DFT results

Q: What does SevenNet-l3i5 (machine-learned potential) give for ThTl2F6 (P-62m)?
A: The elastic constant C44 is 8.64 GPa, the Poisson's ratio (Hill average) is 0.393, the longitudinal speed of sound in a polycrystal is 2.726 km/s, the transverse speed of sound in a polycrystal is 1.147 km/s and the elastic Debye temperature is 146.6 K.

Q: What does HISS give for tetragonal As1 Ni6 Si1 (P4/mmm)?
A: The elastic constant C44 is 103.4 GPa, the Poisson's ratio (Hill average) is 0.320, the longitudinal speed of sound in a polycrystal is 6.356 km/s, the transverse speed of sound in a polycrystal is 3.269 km/s and the elastic Debye temperature is 497.4 K.

Q: What does PET-OMat-S (machine-learned potential) give for hexagonal B4 Ta1 Y1 (P6/mmm)?
A: The elastic constant C44 is 232.5 GPa, the Poisson's ratio (Hill average) is 0.132, the longitudinal speed of sound in a polycrystal is 7.721 km/s, the transverse speed of sound in a polycrystal is 5.027 km/s and the elastic Debye temperature is 752.4 K.

Task: estimate the DFT (PBEsol) result for SrAlInSnO6 (R3).
Answer: elastic constant C44 58.27 GPa, highest zone-centre vibration of the computed cell 661.7 cm⁻¹, energy of mixing from SrIn2SnO6 and SrAl2SnO6 in the R3 structure -0.485 meV/atom, Poisson's ratio (Hill average) 0.305, longitudinal speed of sound in a polycrystal 6.276 km/s and transverse speed of sound in a polycrystal 3.326 km/s

Q: What does SevenNet-l3i5 (machine-learned potential) give for Mg2SnSiAs4 (I-4)?
A: The elastic constant C44 is 21.12 GPa, the Poisson's ratio (Hill average) is 0.359, the longitudinal speed of sound in a polycrystal is 4.406 km/s, the transverse speed of sound in a polycrystal is 2.066 km/s and the elastic Debye temperature is 232.5 K.

Q: What does MACE-MPA-0 (machine-learned potential) give for TaNb2P3 (I41md)?
A: The elastic constant C44 is 111.1 GPa, the Poisson's ratio (Hill average) is 0.261, the longitudinal speed of sound in a polycrystal is 6.664 km/s, the transverse speed of sound in a polycrystal is 3.789 km/s and the elastic Debye temperature is 502.9 K.

Q: What does PET-OMAD-S (machine-learned potential) give for hexagonal Mo1 N4 Ta3 (P-6m2)?
A: The elastic constant C44 is 183.0 GPa, the Poisson's ratio (Hill average) is 0.254, the longitudinal speed of sound in a polycrystal is 6.485 km/s, the transverse speed of sound in a polycrystal is 3.722 km/s and the elastic Debye temperature is 563.0 K.

Task: estimate the GFN1-xTB (tight binding) result for rhombohedral Al2 As1 P1 (R-3m).
Answer: elastic constant C44 54.49 GPa, Poisson's ratio (Hill average) 0.313, longitudinal speed of sound in a polycrystal 5.917 km/s, transverse speed of sound in a polycrystal 3.088 km/s and elastic Debye temperature 401.3 K

Q: What does PET-MAD-S 1.6 (machine-learned potential) give for tetragonal Ag1 Hf1 Ru1 Y1 (P4mm)?
A: The elastic constant C44 is 44.61 GPa, the Poisson's ratio (Hill average) is 0.285, the longitudinal speed of sound in a polycrystal is 4.101 km/s, the transverse speed of sound in a polycrystal is 2.248 km/s and the elastic Debye temperature is 274.5 K.

Q: What does PET-OMAD-S (machine-learned potential) give for Cd5In2S8 (I-4m2)?
A: The elastic constant C44 is 25.33 GPa, the highest zone-centre vibration of the computed cell is 317.8 cm⁻¹, the Poisson's ratio (Hill average) is 0.331, the longitudinal speed of sound in a polycrystal is 3.773 km/s, the transverse speed of sound in a polycrystal is 1.895 km/s and the elastic Debye temperature is 216.4 K.

Q: What does MACE-MPA-0 (machine-learned potential) give for trigonal Ca2 H2 Se1 (P-3m1)?
A: The elastic constant C44 is 38.11 GPa, the Poisson's ratio (Hill average) is 0.219, the longitudinal speed of sound in a polycrystal is 5.601 km/s, the transverse speed of sound in a polycrystal is 3.360 km/s and the elastic Debye temperature is 413.5 K.

Task: estimate the PET-OMat-S (machine-learned potential) result for tetragonal Ir1 La1 Si1 (P4/nmm).
Answer: elastic constant C44 31.62 GPa, Poisson's ratio (Hill average) 0.211, longitudinal speed of sound in a polycrystal 4.050 km/s, transverse speed of sound in a polycrystal 2.450 km/s and elastic Debye temperature 289.3 K
Experiment gives Ir1 La1 Si1 (P213) a Debye temperature of 205 K (polycrystal, calorimetric, T^3 term of the low-temperature heat capacity).

Q: What does MACE-MPA-0 (machine-learned potential) give for rhombohedral As1 Bi2 In5 P2 (R3m)?
A: The elastic constant C44 is 12.23 GPa, the Poisson's ratio (Hill average) is 0.365, the longitudinal speed of sound in a polycrystal is 3.323 km/s, the transverse speed of sound in a polycrystal is 1.534 km/s and the elastic Debye temperature is 162.2 K.

Q: What does PET-OMat-S (machine-learned potential) give for Sn2Pb3Se2Te3 (R3m)?
A: The elastic constant C44 is 14.13 GPa, the Poisson's ratio (Hill average) is 0.321, the longitudinal speed of sound in a polycrystal is 2.675 km/s, the transverse speed of sound in a polycrystal is 1.374 km/s and the elastic Debye temperature is 143.8 K.

Q: What does PET-OMAD-S (machine-learned potential) give for tetragonal Ca1 Hf1 Pt2 Ti1 (I-4m2)?
A: The elastic constant C44 is 23.80 GPa, the Poisson's ratio (Hill average) is 0.389, the longitudinal speed of sound in a polycrystal is 3.851 km/s, the transverse speed of sound in a polycrystal is 1.640 km/s and the elastic Debye temperature is 200.0 K.

Task: estimate the MACE-MPA-0+D3(BJ) (machine-learned potential) result for rhombohedral In1 Li1 O2 (R-3m).
Answer: elastic constant C44 40.17 GPa, Poisson's ratio (Hill average) 0.286, longitudinal speed of sound in a polycrystal 5.430 km/s, transverse speed of sound in a polycrystal 2.971 km/s and elastic Debye temperature 444.7 K